Computed values

At the PET-MAD-S 1.6 (machine-learned potential) level, CsRbPtCl6 (F-43m, #216) (at p = 2 GPa) shows a volume of 26.3 Å³ per atom.
According to PET-MAD-S 1.6 (machine-learned potential), KAu3S2 (C2/m, #12) has a volume of 26.7 Å³ per atom.
At the MACE-MPA-0+D3(BJ) (machine-learned potential) level, ordered BiSbSe1.5Te1.5 (Cm, #8) (at p = 4.5 GPa) shows a volume of 27.5 Å³ per atom.
At the SevenNet-l3i5 (machine-learned potential) level, ordered In0.6Ga0.4As0.4Sb0.6 (Cm, #8) shows a volume of 31.0 Å³ per atom.
According to PBE, LiAuO (Fddd) has a volume of 13.3 Å³ per atom.
At the PET-OMat-S (machine-learned potential) level, ordered Sc0.75In0.25N (R-3m, #166) (+0.8% axial strain in the [0001] direction) shows a volume of 12.0 Å³ per atom.
At the TPSS level, Cu (copper) shows a volume of 11.5 Å³ per atom. As measured, it has a volume of 11.60 Å³/atom (diffraction).
At the LDA level, Al4TeSeS2 (P3m1) shows a volume of 23.7 Å³ per atom.
According to PBEsol, ZrPb2O (Cmmm, #65) has a volume of 24.1 Å³ per atom.
At the CHGNet 0.3.0 (machine-learned potential) level, Hg4S2TeSe (P-4m2) (+3.6% biaxial strain in the (110) plane) shows a volume of 30.2 Å³ per atom.
At the PBEsol level, PbSi9 (I-4m2, #119) shows a volume of 21.6 Å³ per atom.
At the MACE-MPA-0 (machine-learned potential) level, SnO2 (Pbca) shows a volume of 13.1 Å³ per atom. Experimentally, SnO2 (P42/mnm) has a volume of 11.92 Å³/atom (diffraction).